Relaxed structures from a DFT study of Cr on Sb's site in Sb2S3 (Pnma)

They can include metastable forms and reference structures, such as a clean host or a free molecule. Learned potentials proposed many of the starting structures, and made any amorphous part.

A periodic cell (CrS72Sb47, atomic moments summing to 2.6 μB), relaxed in r2SCAN+rVV10:
120
Lattice="0 11.4668 -11.2231 0 -11.4668 -11.2231 -11.522 0 -11.2231" pbc="T T T"
Sb -11.517 3.22 -29.635
Sb -9.599 -1.172 -28.075
S -11.516 1.449 -27.007
S -7.684 1.437 -27.012
S -11.52 -2.299 -26.314
S -7.671 -2.299 -26.322
Sb -9.594 2.527 -25.726
S -9.594 -5.201 -25.553
S -9.605 6.263 -25.551
S -9.59 0.512 -24.21
S -5.735 0.491 -24.217
Sb -9.589 -3.168 -24.042
Sb -5.753 -3.2 -24.036
S -11.519 -7.844 -23.57
S -7.656 3.425 -23.451
S -11.516 3.43 -23.444
S -7.679 -4.287 -22.772
S -11.519 -4.246 -22.77
S -7.694 7.18 -22.763
Cr -11.518 -9.895 -22.583
Sb -11.519 1.162 -22.467
Sb -7.622 1.159 -22.469
Sb -3.706 1.169 -22.465
Sb -9.635 -6.885 -21.815
Sb -5.721 4.54 -21.688
Sb -9.585 4.552 -21.69
S -9.591 -1.438 -21.398
S -5.754 -1.447 -21.397
S -1.903 -1.421 -21.398
S -9.62 10.044 -21.401
S -9.812 -9.236 -20.961
S -1.7 2.229 -20.962
S -9.586 2.292 -20.698
S -5.728 2.286 -20.691
Sb -11.519 -2.538 -20.145
Sb -7.673 -2.544 -20.137
Sb -3.828 -2.528 -20.136
Sb -7.693 8.938 -20.138
S -11.516 -6.269 -20.005
S -7.741 -6.315 -19.978
S -3.771 5.154 -19.974
S -3.854 -6.262 -19.943
S -11.516 5.214 -19.947
S -7.659 5.206 -19.939
S -11.519 -0.513 -18.622
S -7.675 -0.52 -18.615
S -3.834 -0.518 -18.608
S 0.001 -0.519 -18.595
S -7.688 10.95 -18.611
Sb -7.675 3.174 -18.457
Sb -7.697 -8.289 -18.41
Sb -11.517 3.191 -18.423
Sb -3.81 3.176 -18.407
S -5.763 8.028 -17.855
S -9.602 -3.438 -17.849
S -5.759 -3.439 -17.85
S -1.921 -3.441 -17.835
S -9.602 8.025 -17.835
S -9.619 -7.159 -17.154
S -5.794 -7.221 -17.18
S -1.931 -7.186 -17.164
S -5.716 4.243 -17.18
S -9.584 4.281 -17.164
S -1.893 4.308 -17.153
Sb -9.601 -1.17 -16.87
Sb -5.763 -1.176 -16.859
Sb -1.921 -1.171 -16.851
Sb -5.758 10.292 -16.866
Sb -7.685 -4.56 -16.083
Sb -3.841 -4.565 -16.085
Sb 0.001 -4.564 -16.083
Sb -7.683 6.904 -16.087
Sb -3.837 6.909 -16.084
S -3.83 1.441 -15.79
S -11.519 1.452 -15.792
S -3.799 -10.067 -15.734
S -7.716 1.401 -15.731
S -7.679 -2.292 -15.104
S -3.848 -2.302 -15.096
S -3.841 9.177 -15.108
Sb -5.746 -8.969 -14.496
Sb -1.897 -8.909 -14.518
Sb -5.772 2.502 -14.496
Sb -1.919 2.527 -14.505
Sb -9.621 2.559 -14.516
S -5.768 -5.227 -14.332
S -1.926 -5.202 -14.33
S -5.753 6.243 -14.334
S -1.92 6.265 -14.328
S -5.78 0.493 -12.995
S -1.924 0.512 -12.989
S -1.691 -10.821 -12.833
Sb -9.606 -3.179 -12.808
Sb -5.771 -3.203 -12.812
Sb -1.931 -3.171 -12.819
S -9.825 0.643 -12.838
Sb -1.919 8.288 -12.805
S -7.683 3.429 -12.253
S -3.831 -8.035 -12.249
S -3.854 3.422 -12.229
S -3.84 -4.288 -11.548
S -3.831 7.179 -11.54
S 0 7.189 -11.545
Sb -7.814 1.167 -11.245
Sb -3.893 1.156 -11.248
Sb -1.88 -6.884 -10.588
Sb -5.788 4.539 -10.47
Sb -1.921 4.552 -10.468
S -5.768 -1.448 -10.176
S -1.927 -1.44 -10.175
S -5.788 2.284 -9.472
S -1.927 2.292 -9.476
Sb -3.845 -2.545 -8.913
Sb 0.001 8.938 -8.908
S -3.844 -0.517 -7.396
Sb -3.838 3.175 -7.234
S -1.918 -3.437 -6.63
Sb -1.919 -1.17 -5.65
Sb -0.001 -4.547 -4.856
S 0 -2.281 -3.875

A periodic cell (CrS72Sb47, charge -1, atomic moments summing to 3.3 μB), relaxed in r2SCAN+rVV10:
120
Lattice="0 11.4668 -11.2231 0 -11.4668 -11.2231 -11.522 0 -11.2231" pbc="T T T"
Sb -9.599 -1.157 -28.078
S -7.701 1.438 -27.016
S -7.672 -2.287 -26.318
Sb -9.6 2.52 -25.727
S -9.593 -5.184 -25.542
S -9.608 6.272 -25.539
S -9.607 0.513 -24.204
S -5.754 0.492 -24.218
Sb -5.755 -3.186 -24.027
Sb -9.589 -3.14 -24.04
S -7.67 3.426 -23.462
S -7.68 -4.271 -22.769
S -7.698 7.189 -22.762
Sb -7.612 1.17 -22.477
Sb -3.663 1.159 -22.459
Sb -9.685 -6.909 -21.907
Sb -9.581 4.547 -21.698
Sb -5.7 4.565 -21.644
S -9.594 -1.429 -21.385
S -5.758 -1.445 -21.385
S -1.924 -1.416 -21.387
S -9.604 10.05 -21.388
S -9.794 -9.223 -20.955
S -1.729 2.244 -20.956
S -9.592 2.302 -20.686
S -5.735 2.296 -20.685
S -11.52 -6.264 -20.051
Sb -7.677 -2.543 -20.127
Sb -3.833 -2.544 -20.132
Sb -7.693 8.923 -20.135
S -7.715 -6.283 -19.97
S -3.803 5.189 -19.97
S -3.857 -6.249 -19.934
S -7.664 5.216 -19.935
S -7.683 -0.513 -18.612
S -3.841 -0.522 -18.606
S -0.001 -0.501 -18.598
S -7.686 10.943 -18.606
Sb 0.001 3.247 -18.45
Sb -7.692 -8.255 -18.434
Sb -7.68 3.186 -18.441
Sb -3.826 3.216 -18.437
S -9.607 -3.434 -17.84
S -5.772 -3.433 -17.837
S -1.919 -3.434 -17.83
S -9.611 8.033 -17.826
S -5.757 8.035 -17.836
S -5.788 -7.215 -17.158
S -1.933 -7.168 -17.157
S -9.626 -7.145 -17.172
S -5.734 4.248 -17.156
S -9.591 4.297 -17.157
S -1.895 4.325 -17.174
Sb -9.609 -1.161 -16.865
Sb -5.773 -1.164 -16.854
Sb -1.925 -1.159 -16.858
Sb -5.754 10.304 -16.854
Sb -7.687 -4.554 -16.082
Sb -3.838 -4.556 -16.072
Sb -0.005 -4.556 -16.068
Sb -7.691 6.909 -16.072
Sb -3.845 6.914 -16.079
S -3.82 1.437 -15.795
S 0 1.447 -15.79
S -3.817 -10.056 -15.744
S -7.707 1.407 -15.742
S -7.689 -2.286 -15.1
S -3.856 -2.287 -15.097
S -0.003 -2.29 -15.079
S -3.84 9.183 -15.099
Sb -5.759 -8.974 -14.501
Sb -1.901 -8.951 -14.475
Sb -9.625 2.513 -14.478
Sb -5.764 2.493 -14.5
Sb -1.921 2.52 -14.507
S -5.771 -5.212 -14.326
S -1.939 -5.185 -14.318
S -5.76 6.255 -14.324
S -1.921 6.273 -14.316
S -5.77 0.491 -12.994
S -1.916 0.515 -12.981
S -1.736 -10.897 -12.865
S -9.787 0.569 -12.866
Sb -9.611 -3.163 -12.8
Sb -5.777 -3.187 -12.807
Sb -1.945 -3.142 -12.817
Sb -1.923 8.304 -12.799
S -0.001 -7.688 -12.419
S -3.832 -8.052 -12.268
S -7.687 3.413 -12.268
S -3.851 3.424 -12.239
S 0.001 3.44 -12.219
S -3.851 -4.27 -11.548
S -0.004 -4.186 -11.532
S -3.832 7.189 -11.536
S -0.004 7.205 -11.535
Cr -0.001 -10.004 -11.346
Sb -3.909 1.169 -11.255
Sb -7.861 1.158 -11.237
Sb 0 1.177 -11.233
Sb -1.825 -6.91 -10.697
Sb -1.933 4.548 -10.47
Sb -5.811 4.559 -10.429
S -5.77 -1.447 -10.162
S -1.933 -1.43 -10.162
S -5.787 2.294 -9.463
S -1.93 2.301 -9.462
Sb -3.847 -2.545 -8.902
Sb -0.002 -2.54 -8.928
Sb -0.002 8.957 -8.91
S 0.001 5.229 -8.732
S -3.846 -0.513 -7.39
S -0.003 -0.511 -7.394
Sb -3.839 3.187 -7.218
Sb -0.001 3.22 -7.198
S -1.922 -3.432 -6.615
Sb -1.92 -1.159 -5.641
Sb -0.003 -4.55 -4.844
S -0.002 1.44 -4.561
S -0.003 -2.276 -3.871

A periodic cell (CrS72Sb47, charge -3, atomic moments summing to 3.3 μB), relaxed in r2SCAN+rVV10:
120
Lattice="0 11.4668 -11.2231 0 -11.4668 -11.2231 -11.522 0 -11.2231" pbc="T T T"
S -11.353 -0.543 -29.76
Sb -9.593 -1.146 -28.004
S -7.75 1.462 -27.009
S -7.657 -2.4 -26.057
Sb -9.62 2.527 -25.685
S -9.643 6.289 -25.496
S -9.679 -5.247 -25.418
S -9.637 0.51 -24.168
S -5.834 0.453 -24.217
Sb -9.655 -3.187 -23.994
Sb -5.794 -3.194 -23.994
S -11.517 -7.969 -23.541
S -7.696 3.418 -23.433
S -7.72 -4.259 -22.702
S -11.48 7.211 -22.704
S -7.805 7.315 -22.682
Cr -11.347 -10.19 -22.645
Sb -7.61 1.151 -22.47
Sb -3.587 1.07 -22.4
S -10.405 10.597 -22.058
Sb -9.642 -6.929 -21.826
Sb -5.681 4.542 -21.647
Sb -9.6 4.561 -21.643
S -2.175 -1.398 -21.461
S -5.867 -1.436 -21.356
S -9.698 -1.44 -21.317
S -9.723 -9.222 -20.9
S -1.783 2.175 -20.857
S -9.628 2.315 -20.639
S -5.763 2.3 -20.642
Sb -10.988 9.075 -20.262
Sb -3.904 -2.57 -20.227
Sb -7.769 -2.538 -20.083
S -7.749 -6.29 -19.963
S -3.802 5.19 -19.977
S -3.877 -6.254 -19.898
S -7.674 5.248 -19.933
Sb -7.941 8.716 -19.89
S -3.833 -0.557 -18.592
S -7.712 -0.497 -18.59
Sb -3.793 3.201 -18.458
S -7.755 10.835 -18.538
Sb -7.738 -8.274 -18.409
Sb -7.647 3.198 -18.442
Sb -0.001 3.22 -18.413
S -1.92 -3.506 -17.774
S -9.663 -3.387 -17.822
S -5.821 -3.425 -17.784
S -5.79 7.937 -17.628
S -9.533 7.957 -17.599
S -9.595 4.322 -17.18
S -5.708 4.291 -17.174
S -1.891 4.331 -17.163
S -5.836 -7.182 -17.145
S -1.969 -7.165 -17.126
S -9.641 -7.132 -17.149
Sb -5.784 -1.129 -16.874
Sb -9.647 -1.154 -16.791
Sb -1.959 -1.236 -16.843
Sb -5.747 10.22 -16.72
Sb -3.916 -4.522 -16.079
Sb -0.117 -4.601 -15.964
Sb -7.733 -4.521 -16.017
Sb -7.715 6.845 -15.929
Sb -3.855 6.873 -15.923
S -3.799 1.448 -15.789
S -11.515 1.511 -15.772
S -7.63 1.511 -15.849
S -0.01 1.452 -15.757
S -3.859 -10.045 -15.708
S -7.746 -2.225 -15.084
S -3.865 -2.244 -15.107
S -0.063 -2.339 -14.979
S -3.861 9.18 -14.985
Sb -9.562 2.661 -14.614
Sb -5.722 2.54 -14.527
Sb -1.916 2.525 -14.465
Sb -5.784 -8.985 -14.44
Sb -1.925 -8.939 -14.417
S -2.036 -5.208 -14.252
S -5.844 -5.117 -14.269
S -5.7 6.183 -14.155
S -1.9 6.327 -14.194
S -9.576 0.652 -13.148
S -5.756 0.523 -13.017
S -1.758 -10.932 -12.881
S -1.933 0.518 -12.946
Sb -1.994 -3.161 -12.756
Sb -9.698 -3.07 -12.836
Sb -5.855 -3.097 -12.653
Sb -1.935 8.436 -12.506
S -3.849 -8.092 -12.254
S -7.662 3.449 -12.241
S -3.861 3.431 -12.197
S -0.026 3.436 -12.181
S -3.942 -4.268 -11.48
S -0.116 -4.241 -11.467
S -3.801 7.161 -11.42
Sb -7.885 1.128 -11.312
Sb -3.956 1.159 -11.222
Sb -0.022 1.185 -11.185
Sb -1.83 -7.014 -10.657
Sb -5.826 4.538 -10.448
Sb -1.966 4.571 -10.414
S -5.894 -1.463 -10.106
S -2.043 -1.435 -10.1
S -5.805 2.286 -9.456
S -1.952 2.311 -9.416
Sb -4.002 -2.548 -8.923
S -0.014 -6.307 -8.803
Sb -0.103 -2.539 -8.825
S -0.02 5.264 -8.693
S -3.963 -0.557 -7.3
S -0.101 -0.493 -7.347
Sb -3.887 3.195 -7.176
Sb -0.027 3.231 -7.194
S -1.988 -3.439 -6.533
Sb -1.974 -1.167 -5.597
Sb -0.099 -4.55 -4.731
S -0.031 -2.232 -3.832

A periodic cell (CrS72Sb47, charge -2, atomic moments summing to 1.6 μB), relaxed in r2SCAN+rVV10:
120
Lattice="0 11.4668 -11.2231 0 -11.4668 -11.2231 -11.522 0 -11.2231" pbc="T T T"
S -11.505 -0.496 -29.775
Sb -11.472 3.212 -29.569
Sb -9.623 -1.138 -28.077
S -11.489 1.473 -26.967
S -7.69 1.467 -26.969
S -7.667 -2.327 -26.242
Sb -9.571 2.539 -25.658
S -9.603 -5.224 -25.513
S -9.645 6.242 -25.448
S -9.591 0.517 -24.163
S -5.764 0.463 -24.198
Sb -9.615 -3.204 -24.04
Sb -5.797 -3.237 -24.017
S -11.461 -7.921 -23.573
S -7.631 3.422 -23.427
S -11.496 3.452 -23.384
S -7.695 -4.301 -22.732
S -7.747 7.312 -22.668
Cr -11.37 -10.083 -22.605
Sb -3.543 1.084 -22.441
Sb -11.492 1.18 -22.423
Sb -7.553 1.162 -22.443
S -10.625 10.639 -22.044
Sb -9.577 -6.895 -21.805
Sb -5.611 4.535 -21.648
Sb -9.53 4.596 -21.625
S -2.216 -1.44 -21.399
S -9.616 -1.433 -21.339
S -5.862 -1.443 -21.339
S -9.724 -9.247 -20.981
S -1.599 2.119 -20.991
S -5.677 2.27 -20.659
S -9.553 2.344 -20.62
Sb -7.974 9.194 -20.419
Sb -11.379 9.118 -20.309
Sb -3.959 -2.599 -20.156
Sb -7.74 -2.543 -20.065
S -11.473 -6.327 -20.01
S -7.72 -6.334 -19.956
S -3.691 5.111 -19.975
S -3.852 -6.275 -19.896
S -7.584 5.243 -19.919
S -11.492 5.26 -19.915
S -7.789 10.974 -18.572
S -3.886 -0.592 -18.538
S -7.704 -0.529 -18.532
Sb -7.613 3.181 -18.485
Sb -11.499 3.208 -18.432
Sb -3.754 3.167 -18.384
Sb -7.686 -8.295 -18.346
S -1.926 -3.492 -17.769
S -5.822 8.003 -17.815
S -5.835 -3.465 -17.723
S -9.629 -3.433 -17.743
S -9.633 7.986 -17.697
S -9.536 4.308 -17.201
S -5.641 4.254 -17.173
S -5.796 -7.209 -17.136
S -1.932 -7.187 -17.147
S -9.596 -7.128 -17.117
S -1.843 4.329 -17.134
Sb -9.637 -1.173 -16.77
Sb -5.781 -1.189 -16.792
Sb -1.957 -1.223 -16.82
Sb -5.79 10.255 -16.833
Sb -0.003 -4.559 -16.076
Sb -7.741 6.915 -16.1
Sb -3.919 6.918 -16.058
Sb -7.69 -4.56 -15.976
Sb -3.846 -4.588 -16
S -3.76 1.448 -15.763
S -11.461 1.522 -15.792
S -7.631 1.473 -15.759
S -3.789 -10.065 -15.689
S -3.893 9.202 -15.094
S -7.726 -2.292 -14.986
S -3.849 -2.305 -15.045
S -0.055 -2.345 -14.978
Sb -9.541 2.695 -14.605
Sb -1.865 -8.906 -14.467
Sb -5.696 2.536 -14.49
Sb -5.723 -8.974 -14.432
Sb -1.877 2.53 -14.441
S -1.982 -5.237 -14.253
S -5.744 6.224 -14.293
S -5.792 -5.205 -14.221
S -1.983 6.306 -14.249
S -5.708 0.508 -13.004
S -9.676 0.726 -13.027
S -1.631 -10.888 -12.88
Sb -9.699 -3.127 -12.871
S -1.866 0.512 -12.943
Sb -1.932 -3.198 -12.793
Sb -5.776 -3.158 -12.688
Sb -1.986 8.333 -12.654
S -3.775 -8.079 -12.25
S -7.616 3.437 -12.249
S -3.82 3.425 -12.189
S -0.013 -4.262 -11.503
S -3.884 7.139 -11.457
S -0.041 7.223 -11.486
S -3.868 -4.291 -11.449
Sb -7.813 1.144 -11.287
Sb -3.913 1.141 -11.205
Sb -1.756 -6.983 -10.668
Sb -5.759 4.521 -10.451
Sb -1.905 4.562 -10.413
S -5.642 -1.402 -10.167
S -1.89 -1.433 -10.118
S -5.78 2.253 -9.469
S -1.906 2.314 -9.394
Sb -3.837 -2.57 -8.959
Sb 0.001 -2.535 -8.849
S -3.854 -0.546 -7.347
S -0.007 -0.511 -7.33
Sb -3.827 3.165 -7.195
S -1.906 -3.434 -6.543
Sb -1.99 -1.154 -5.614
Sb -0.089 -4.55 -4.75
S -0.025 -2.282 -3.756

A periodic cell (CrS36Sb23, charge +3), relaxed in r2SCAN+rVV10 with forces of up to 0.13 eV/Å left:
60
Lattice="0 0 -11.2231 0 -11.4668 0 -11.522 0 0" pbc="T T T"
Sb -7.96 -10.332 -11.196
Sb -9.864 -7.003 -10.607
Sb -5.988 -6.999 -10.499
Sb -2.094 -6.867 -10.538
S -0.705 -0.534 -10.467
S -5.652 -1.567 -10.076
S -9.434 -1.6 -10.038
S -10.059 -9.374 -9.775
S -1.886 -9.229 -9.743
S -5.907 -9.292 -9.514
Sb -7.524 -2.731 -8.895
S -7.932 -6.452 -8.796
S -3.964 -6.354 -8.768
S -0.138 -6.294 -8.787
Sb -11.256 -2.624 -8.579
Sb -3.842 -2.594 -8.599
S -7.541 -0.606 -7.383
S -3.626 -0.482 -7.367
S -11.451 -0.505 -7.326
Sb -7.853 -8.383 -7.168
Sb -3.946 -8.336 -7.181
Sb -0.127 -8.266 -7.171
S -9.601 -3.441 -6.759
S -5.44 -3.401 -6.792
S -1.792 -3.491 -6.478
S -5.907 -7.29 -5.99
S -2.034 -7.153 -5.964
S -9.724 -7.213 -5.917
Sb -5.617 -1.142 -5.653
Sb -9.364 -1.177 -5.633
Sb -1.74 -1.189 -5.483
Sb -11.391 -4.575 -4.798
Sb -3.657 -4.584 -4.807
Sb -7.558 -4.741 -4.583
S -3.953 -10.061 -4.515
S -0.192 -10.019 -4.519
S -7.909 -10.14 -4.429
S -7.522 -2.331 -4.047
S -11.362 -2.314 -3.807
S -3.755 -2.327 -3.804
Sb -2.087 -8.835 -3.281
Sb -9.833 -8.984 -3.174
Sb -5.924 -9.025 -3.247
S -1.796 -5.19 -3.061
S -5.683 -5.255 -2.996
S -9.45 -5.206 -2.979
S -5.879 -11.025 -1.704
S -1.906 -10.776 -1.653
Sb -1.793 -3.118 -1.647
S -10.062 -10.897 -1.517
Sb -5.644 -3.175 -1.45
Sb -9.473 -3.135 -1.381
S -0.217 -8.06 -1.083
S -4.018 -8.024 -1.053
S -7.837 -8.099 -1.026
S -11.425 -4.231 -0.298
S -3.688 -4.215 -0.319
S -7.553 -4.354 -0.2
Sb -4.001 -10.263 -0.036
Cr -0.287 -10.146 -0.05

A periodic cell (CrS36Sb23, charge -3, atomic moments summing to 3.3 μB), relaxed in r2SCAN+rVV10:
60
Lattice="0 0 -11.2231 0 -11.4668 0 -11.522 0 0" pbc="T T T"
Sb -7.8 -10.49 -11.202
Sb -9.614 -6.988 -10.719
Sb -1.805 -6.888 -10.617
Sb -5.767 -6.965 -10.395
S -5.907 -1.386 -10.306
S -1.896 -1.222 -10.313
S -9.511 -1.311 -10.23
S -9.776 -9.267 -9.709
S -1.725 -9.222 -9.729
S -5.741 -9.21 -9.391
Sb -3.384 -2.858 -9.165
Sb -0.373 -2.797 -9.086
Sb -7.697 -2.537 -9.128
S -11.507 -6.282 -8.795
S -7.685 -6.313 -8.726
S -3.782 -6.324 -8.722
S -3.742 -0.674 -7.341
S -0.114 -0.667 -7.338
S -7.656 -0.58 -7.348
Sb -7.655 -8.287 -7.22
Sb -3.809 -8.312 -7.197
Sb -11.488 -8.233 -7.175
S -9.636 -3.541 -6.498
S -5.704 -3.544 -6.474
S -1.899 -3.536 -6.272
S -5.726 -7.269 -5.933
S -1.879 -7.152 -5.93
S -9.575 -7.145 -5.939
Sb -9.609 -1.237 -5.684
Sb -5.725 -1.222 -5.689
Sb -1.94 -1.136 -5.612
Sb -11.484 -4.577 -4.7
Sb -7.665 -4.581 -4.693
Sb -3.864 -4.586 -4.7
S -7.718 -10.038 -4.511
S -3.807 -10.02 -4.51
S 0 -9.983 -4.54
S -7.671 -2.281 -3.825
S -11.453 -2.326 -3.665
S -3.888 -2.337 -3.682
Sb -1.914 -8.91 -3.263
Sb -5.787 -8.996 -3.204
Sb -9.599 -8.937 -3.211
S -9.522 -5.176 -2.914
S -5.789 -5.198 -2.92
S -1.913 -5.21 -2.943
S -5.753 -11.004 -1.766
S -9.759 -10.911 -1.653
S -1.75 -10.857 -1.665
Sb -1.895 -3.057 -1.701
Sb -9.534 -3.051 -1.474
Sb -5.785 -3.062 -1.427
S -11.488 -7.695 -1.174
S -7.663 -8.083 -1.024
S -3.843 -8.037 -1.04
S -3.755 -4.213 -0.256
S -0.004 -4.154 -0.26
S -7.668 -4.288 -0.188
Cr -11.506 -10.011 -0.135
Sb -3.703 -10.293 -0.023

A periodic cell (CrS72Sb47, charge -3, atomic moments summing to 3.3 μB), relaxed in r2SCAN+rVV10:
120
Lattice="0 11.4668 -11.2231 0 -11.4668 -11.2231 -11.522 0 -11.2231" pbc="T T T"
Sb -9.71 -1.19 -28.165
S -7.738 1.471 -27.014
S -7.673 -2.281 -26.257
S -11.48 -2.385 -26.088
Sb -9.621 2.547 -25.691
S -9.645 6.315 -25.497
S -9.508 -5.235 -25.43
S -5.786 0.536 -24.26
S -9.644 0.516 -24.205
Sb -9.64 -3.128 -24.092
Sb -5.812 -3.04 -23.918
S -7.684 3.449 -23.453
S -11.513 3.456 -23.41
S -7.616 -4.264 -22.705
S -11.512 -4.167 -22.71
S -7.744 7.196 -22.712
Sb -7.538 1.138 -22.456
Sb -11.498 1.18 -22.467
Sb -3.638 1.189 -22.517
Sb -9.689 -6.92 -21.981
Sb -9.51 4.545 -21.723
Sb -5.669 4.563 -21.678
S -5.944 -1.348 -21.586
S -1.859 -1.247 -21.578
S -9.404 10.164 -21.577
S -9.628 -1.391 -21.367
S -9.836 -9.251 -21.013
S -1.738 2.246 -21.024
S -5.705 2.274 -20.731
S -9.584 2.332 -20.637
Sb -3.355 -2.932 -20.516
Sb -7.637 -2.552 -20.336
Sb -7.73 8.933 -20.323
S -7.751 -6.297 -19.993
S -3.792 5.161 -19.979
S -3.881 -6.21 -19.924
S -7.618 5.22 -19.943
S -11.516 5.272 -19.935
S -3.728 -0.632 -18.607
S -0.089 -0.649 -18.608
S -11.482 -0.48 -18.606
S -7.58 -0.538 -18.625
S -7.783 10.914 -18.596
Sb -11.514 3.224 -18.45
Sb -7.725 -8.251 -18.433
Sb -7.659 3.196 -18.449
Sb -3.807 3.205 -18.39
Sb -0.019 3.24 -18.41
S -5.714 -3.51 -17.763
S -9.587 -3.427 -17.809
S -5.781 8.034 -17.786
S -9.661 7.935 -17.715
S -1.903 -3.514 -17.552
S -5.84 -7.198 -17.174
S -1.94 -7.173 -17.162
S -9.663 -7.107 -17.184
S -9.551 4.303 -17.168
S -5.701 4.276 -17.153
S -1.897 4.364 -17.17
Sb -5.644 -1.188 -16.947
Sb -9.486 -1.139 -16.915
Sb -1.915 -1.084 -16.929
Sb -5.854 10.309 -16.867
Sb -7.616 -4.53 -16.06
Sb -3.807 -4.587 -15.992
Sb -0.016 -4.591 -15.989
Sb -11.447 -4.509 -16.048
Sb -7.722 6.914 -15.998
Sb -3.92 6.942 -16.03
S -3.858 -10.01 -15.76
S -11.51 1.487 -15.815
S -3.801 1.495 -15.771
S -0.014 1.501 -15.781
S -7.68 1.423 -15.733
S -7.679 -2.272 -15.07
S -3.819 9.226 -15.077
S -3.905 -2.366 -14.912
Sb -1.918 -8.88 -14.564
Sb -5.798 -8.91 -14.525
Sb -9.594 2.566 -14.531
Sb -1.92 2.558 -14.461
Sb -5.748 2.514 -14.45
S -5.702 6.307 -14.25
S -1.915 6.295 -14.313
S -5.847 -5.25 -14.237
S -1.959 -5.241 -14.195
S -1.752 -10.845 -12.972
S -5.728 0.477 -13.002
S -1.902 0.531 -12.964
Sb -1.902 8.418 -13.033
Sb -5.74 -3.171 -12.854
S -9.801 0.6 -12.928
Sb -1.954 -3.15 -12.81
Sb -9.536 -3.063 -12.757
S -0.003 -7.678 -12.451
S -3.837 -8.02 -12.314
S -7.697 3.429 -12.274
S -3.856 3.426 -12.229
S -3.75 7.261 -11.559
S -0.049 7.257 -11.573
S -3.894 -4.245 -11.492
Cr -0.031 -10.006 -11.425
Sb -3.947 1.174 -11.252
Sb -7.965 1.074 -11.215
Sb -1.817 -6.876 -10.695
Sb -5.883 4.546 -10.466
Sb -1.935 4.603 -10.387
S -5.742 -1.398 -10.135
S -1.938 -1.416 -10.108
S -5.794 2.303 -9.44
S -1.935 2.356 -9.387
Sb -0.396 8.514 -9.28
Sb -3.85 -2.53 -8.861
Sb -0.002 -2.527 -8.886
S -0.006 -6.298 -8.847
S -3.888 -0.485 -7.364
Sb -3.859 3.197 -7.255
S -1.918 -3.382 -6.637
Sb -1.912 -1.138 -5.656
S -0.009 -2.235 -3.852

A periodic cell (CrS36Sb23, charge -3, atomic moments summing to 3.3 μB), relaxed in r2SCAN+rVV10:
60
Lattice="0 0 -11.2231 0 -11.4668 0 -11.522 0 0" pbc="T T T"
Sb -7.925 -10.242 -11.194
Sb -1.892 -6.927 -10.707
Sb -9.783 -6.681 -10.731
Sb -5.828 -6.897 -10.391
S -9.568 -1.421 -10.146
S -5.72 -1.42 -10.133
S -1.989 -1.419 -10.068
S -9.799 -9.198 -9.763
S -1.741 -9.209 -9.726
S -5.807 -9.172 -9.457
Sb -7.712 -2.641 -8.909
S -11.518 -6.274 -8.801
Sb -11.428 -2.638 -8.795
S -7.703 -6.264 -8.705
S -3.844 -6.312 -8.738
Sb -3.823 -2.642 -8.654
S -7.633 -0.53 -7.452
S -11.519 -0.504 -7.444
S -3.86 -0.521 -7.403
Sb -11.47 -8.282 -7.277
Sb -7.696 -8.297 -7.285
Sb -3.829 -8.335 -7.281
S -9.604 -3.409 -6.789
S -1.88 -3.418 -6.763
S -5.772 -3.445 -6.673
S -5.745 -7.352 -5.967
S -9.592 -7.201 -5.959
S -1.88 -7.239 -6.018
Sb -9.595 -1.204 -5.697
Sb -5.795 -1.208 -5.634
Sb -1.895 -1.21 -5.631
Sb -3.786 -4.696 -4.726
Sb -7.566 -4.614 -4.703
S -3.798 -10.074 -4.58
S -0.014 -10.058 -4.579
Sb -0.011 -4.629 -4.637
S -7.735 -10.083 -4.501
S -11.511 -2.253 -3.972
S -3.795 -2.315 -4.025
S -7.68 -2.276 -3.949
Sb -9.642 -8.958 -3.253
Sb -5.789 -8.999 -3.272
Sb -1.931 -8.957 -3.348
S -5.696 -5.192 -3.11
S -1.92 -5.173 -3.073
S -9.566 -5.169 -3.023
S -5.698 -10.984 -1.786
S -9.815 -10.893 -1.643
S -1.773 -10.869 -1.648
Sb -9.543 -3.155 -1.251
S -0.016 -7.655 -1.197
S -7.671 -8.055 -1.114
S -3.845 -8.039 -1.054
Sb -5.32 -2.6 -1.15
Sb -2.38 -2.538 -1.091
S -3.838 -4.369 -0.195
S -7.676 -4.295 -0.202
Sb -3.786 -10.324 -0.076
Cr -0.023 -9.974 -0.148
S -11.319 -4.325 -0.078
